Within r2SCAN+U, CrMoO<sub>6</sub>Si (space group P4<sub>2</sub>nm, no. 102) is found to have a V/N of 9.6 Å3/atom.
In<sub>4</sub>NiYb (space group Cmcm, no. 63) was studied in r²SCAN, where its V/N equals 21.9 Å3/atom. Experimentally, In4NiYb (Cmcm) has a volume of 22.15 Å³/atom (diffraction).
Br<sub>6</sub>Ga<sub>2</sub>Zr (space group P2<sub>1</sub>/c, no. 14) was studied in r2SCAN+rVV10, where its V/N equals 30.2 Å3/atom.
Within r²SCAN, Sc2Co3Al (space group P63/mmc) is found to have a V/N of 14.6 Å3/atom.